Simulation summary

1. cubic Y4NiGa12 [Im-3m, cubic]: DFT (PBE) mean atomic volume 19 Å^3/atom
2. trigonal MnGeI [P-3m1, trigonal]: r2SCAN+rVV10 mean atomic volume 25 Å^3/atom
3. triclinic NaMn2SbTe [P1, triclinic]: r2SCAN+rVV10 mean atomic volume 27 Å^3/atom
4. orthorhombic BaNb2O6 [Pbam, orthorhombic]: hybrid DFT (HSE06) mean atomic volume 14 Å^3/atom [observed: BaNb2O6 (P21/c): volume 13.86 Å³/atom (diffraction)]
5. NH4H2PBr2 [P21/m]: r2SCAN+D4 mean atomic volume 16 Å^3/atom
6. tetragonal CsBa2Br4Cl [I4/mcm, tetragonal]: r2SCAN+rVV10 mean atomic volume 35 Å^3/atom
7. rhombohedral Y4As2Te3 [R-3m, rhombohedral]: r2SCAN+rVV10 mean atomic volume 30 Å^3/atom
8. monoclinic Ni6B5 [C2, monoclinic]: DFT (r2SCAN) mean atomic volume 8 Å^3/atom
9. tilasite (CaMg(AsO4)F): DFT (r2SCAN) mean atomic volume 12 Å^3/atom [observed: volume 12.11 Å³/atom (diffraction)]
10. tetragonal BeAl2Te4 [I-4, tetragonal]: r2SCAN+rVV10 mean atomic volume 29 Å^3/atom
11. trigonal EuMg2N2 [P-3m1, trigonal]: DFT (r2SCAN) mean atomic volume 14 Å^3/atom
12. orthorhombic V5B10C2 [Amm2, orthorhombic]: DFT (r2SCAN) mean atomic volume 8 Å^3/atom
13. tetragonal Ca2EuPbO [P4/mmm, tetragonal]: r2SCAN+rVV10 mean atomic volume 23 Å^3/atom
14. CuPtO2 [Pmmm]: DFT (r2SCAN) mean atomic volume 12 Å^3/atom
15. monoclinic CsGaSe3 [P21/c, monoclinic]: DFT (PBE) mean atomic volume 36 Å^3/atom [observed: volume 32.34 Å³/atom (diffraction)]
16. orthorhombic Ca2BN2(N3) [Pmmm, orthorhombic]: DFT (r2SCAN) mean atomic volume 14 Å^3/atom
17. PSI2Br [Pnma]: r2SCAN+D4 mean atomic volume 38 Å^3/atom
18. BeFeF5 [C2/c]: r2SCAN+U mean atomic volume 12 Å^3/atom
19. monoclinic EuH2B2O5 [Cm, monoclinic]: DFT (r2SCAN) mean atomic volume 10 Å^3/atom
20. rhombohedral Ag2YBiS4 [R-3m, rhombohedral]: r2SCAN+rVV10 mean atomic volume 21 Å^3/atom
21. orthorhombic MoTcS2Br2 [Imm2, orthorhombic]: DFT (r2SCAN) mean atomic volume 21 Å^3/atom
22. trigonal TeSe2 [P-3m1, trigonal]: r2SCAN+D4 mean atomic volume 28 Å^3/atom
23. cubic Ca2Pb [Fm-3m, cubic]: DFT (r2SCAN) mean atomic volume 36 Å^3/atom
24. tetragonal Ca2FePdO4 [I4/mmm, tetragonal]: DFT (r2SCAN) mean atomic volume 12 Å^3/atom
25. orthorhombic Sr3Ga2Sn2 [Immm, orthorhombic]: DFT (r2SCAN) mean atomic volume 31 Å^3/atom
26. NiMn2GeO6 [R3]: r2SCAN+U mean atomic volume 10 Å^3/atom
27. CaIrGe3 [I4mm]: DFT (r2SCAN) mean atomic volume 19 Å^3/atom
28. monoclinic MgCr2O7 [C2, monoclinic]: DFT (r2SCAN) mean atomic volume 14 Å^3/atom
29. trigonal NaUAsO6 [P312, trigonal]: DFT (r2SCAN) mean atomic volume 13 Å^3/atom
30. Ba2TmBiO6 [C2/m]: DFT (PBE) mean atomic volume 16 Å^3/atom
31. RbRa2SbBr2 [P63/mmc]: r2SCAN+rVV10 mean atomic volume 45 Å^3/atom
32. orthorhombic Ce3Ga5 [Cmcm, orthorhombic]: DFT (PBE) mean atomic volume 23 Å^3/atom